{"compound": "RbNaCuP", "space_group": "Pmmn", "system": "(010) surface", "method": "r²SCAN", "ionization potential (IP) [eV]": 1.5}
{"compound": "GdHfW₃(N₂)(N₃)₂₃", "space_group": "P1", "method": "r²SCAN+rVV10", "D_calc [g/cm^3]": 2.70, "energy above the lowest-energy combination of other phases [meV atom⁻¹]": 632, "E_coh [eV per atom]": 4.55}
{"compound": "Ga(OH)2Cl", "space_group": "P1", "method": "r²SCAN", "G-modulus [GPa]": 22, "E [GPa]": 58}
{"compound": "RbSiF₅", "space_group": "Cm", "system": "(113̄)-oriented surface", "method": "r²SCAN+rVV10", "surface energy σ [J/m2]": 0.1}
{"compound": "CaO3", "space_group": "Aea2", "method": "r²SCAN+rVV10", "net spin moment [Bohr magnetons per atom]": 0.0}
{"compound": "barium thulium oxide BaTm₂O₄", "space_group": "Cmcm", "system": "(110)-oriented surface", "method": "r²SCAN", "surface energy σ [J/m2]": 1.1}
{"compound": "CuTcO4", "space_group": "C2/m", "method": "r²SCAN", "mean atomic volume [Å3/atom]": 13}
{"compound": "rhodium germanide Rh₂Ge", "space_group": "Fm3̄m", "experiment": "Rh2Ge (Pnma): volume = 13.73 Å³/atom (diffraction)", "method": "r²SCAN", "mean atomic volume [Å3/atom]": 15}